Calculations on Mg incorporated on the Cu sublattice in CuAlSiSe4 (C2) (1 in 6) with AM05 (remark: doubtful) yield an average DOS within approximately ±0.4 eV of the Fermi level of 0.260 states/eV per atom.
Calculations on Hf3SiO8(100) (Cmmm) (9.9 Å film) with PBE0@PBE yield a CBM depth below vacuum of 3.62 eV.
In experiments on bulk InN (P63mc), the band gap is 0.7 eV (300 K, direct). With HSEsol, we obtain for the (10-10) surface of wurtzite InN (P63mc) (6.1 Å film) a calculated Eg (direct) of 1.359 eV.
With revPBE+D3(BJ), we obtain for the neutral H interstitial in GeSi5C6 (P3m1) (48-atom cell, from the pure elements) (remark: doubtful: it includes the strain energy of another functional's geometry) a defect formation energy of 2.45 eV.
Calculations on ordered GeS0.5Se0.5 (P2_1/m) with rVV10 yield an average volume per atom of 23.6 Å³ per atom.
With DFT (PBE), we obtain for a neutral Al-site vacancy in TiRhCu2Al8 (P422) (24-atom cell, from the pure elements) (remark: doubtful: it includes the strain energy of another functional's geometry) a defect formation energy of -0.30 eV.
Calculations on ZrSi2N4 (Pm) with GFN1-xTB (tight binding) yield an average volume per atom of 12.7 Å³ per atom.
With DFT (PBE), we obtain for Fe2Co(100) (Fmmm) (4.3 Å film) a surface energy of 2.55 J/m2.
Calculations on MgTaVO6 (Amm2) with r2SCAN meta-GGA (remark: doubtful) yield a hole effective mass (harmonic mean over directions) of 3.168 m0.
With DFT (PBE), we obtain for SnGeSi4O12 (C2) an average volume per atom of 14.2 Å³ per atom.
Calculations on As substituting for C (next to 3 Si) in GeSiC2 (P3m1) (1 in 18) with DFT-LDA (remark: doubtful: it relaxed to a cell whose proportions differ from the given one's by over 8%) yield a ΔE_sub of 1.72 eV.
As measured, FeSe (P63/mmc) has a volume of 17.02 Å³/atom (diffraction). Calculations on FeSe (P6_3/mmc) with DFT (PBEsol) yield an average volume per atom of 14.8 Å³ per atom.